Computed values

compound, symmetry, system, theory, V/N [A^3/atom], measured
tetragonal Sc2SeN, "P4/mmm, No. 123", -, PBEsol, 15.5, -
wurtzite magnesium oxide, "P63mc, No. 186", -, PET-MAD-S 1.6 (machine-learned potential), 11.8, "MgO (Fm-3m): volume = 9.34 Å³/atom (296 K, diffraction)"
tetragonal Ru2TiAl, "P4/mmm, No. 123", -, MACE-MPA-0 (machine-learned potential), 14.1, -
tetragonal ordered ZnSe0.5S0.5, "P-4m2, No. 115", -, AM05, 21.4, -
3C-SiC, F-43m, +0.5% biaxial strain in the (001) plane, GFN1-xTB (tight binding), 11.3, unstrained SiC (F-43m): volume = 10.35 Å³/atom (diffraction)
gallium arsenide, -, -, PBE+D4, 22.7, volume = 22.59 Å³/atom (diffraction)
indium nitride, -, at a pressure of 10 GPa, MACE-MPA-0 (machine-learned potential), 15.0, InN (P63mc) at ambient pressure: volume = 15.39 Å³/atom (diffraction)
tetragonal Ag2CuAl, "I-4m2, No. 119", -, PET-MAD-S 1.6 (machine-learned potential), 15.1, -